Computed values

ordered AlTe0.5Se0.5 in R3m
functional: PET-MAD-S 1.6+D3(BJ) (machine-learned potential)
elastic constant C44: 8.60 GPa
Poisson's ratio (Hill average): 0.232

BaSrZrNbO6 in P4mm
functional: DFT (LDA)
volume: 13.5 Å³ per atom

monoclinic HfO2 in P21/c
functional: revPBE
energy of formation: -3.39 eV per atom
lab value: formation enthalpy = -1117.6 kJ/mol (monoclinic, 298 K, combustion calorimetry)

In2GaAlP4 in P3m1
functional: LAK
volume: 23.8 Å³ per atom

Ge2ZrTiO8 in Pmm2
functional: DFT-PBEsol
computed smallest direct gap: 2.072 eV

InAlS3 in R3c
functional: WC
computed smallest direct gap: 1.717 eV

K2TlScBr6 in Fm-3m, 4 GPa
functional: DFT-HSE06
computed smallest direct gap: 3.111 eV

InAl3P2As2 in R3m, at 2 GPa
functional: PET-MAD-S 1.6 (machine-learned potential)
volume: 22.4 Å³ per atom

K5CuS3 in P-62m
functional: DFT-r2SCAN
energy of formation: -1.00 eV per atom

ordered Ta0.5Nb0.5P in Pc, Pc ordering, 38% unlike pairs
functional: PET-OMat-S (machine-learned potential)
energy of formation: -0.96 eV per atom

manganese metagermanate (MnGeO3) in R3c
functional: DFT-r2SCAN
net moment: 0.00 μB per atom

C11b TaNi2
functional: DFT-PBE
remark: without LO-TO splitting
top optical phonon: 248 cm⁻¹

Sb in Pm-3m, at 1 GPa
functional: DFT-PBE
lattice constant a: 3.093 Å
density: 6.833 g/cm³
mean distance to the nearest neighbour: 3.093 Å
shortest distance from Sb to its first shell of neighbours: 3.093 Å
longest distance from Sb to its first shell of neighbours: 3.093 Å
change in volume: -1.795 %
lab value: Sb (Pm-3m) at ambient pressure: a = 3.16 Å (diffraction); Sb (alpha (grey), rhombohedral, R-3m) at ambient pressure: density = 6.68 g/cm³ (298 K)

WS3 in P4/ncc
functional: DFT-PBE
remark: doubtful
lattice constant c: 12.88 Å

ordered Ta0.5Nb0.5C in P4/mmm, (110)-plane biaxial strain: +1.5%, cell clamped out of plane
functional: DFT-PBEsol
computed band gap: 0.00 eV

ordered MoS1.5Te0.5 in Imm2
functional: PBE+D3(BJ)
lattice constant a: 3.229 Å
lattice constant b: 25.65 Å
lattice constant c: 5.553 Å
density: 6.003 g/cm³
mean distance to the nearest neighbour: 2.450 Å
shortest distance from S to its first shell of neighbours: 2.387 Å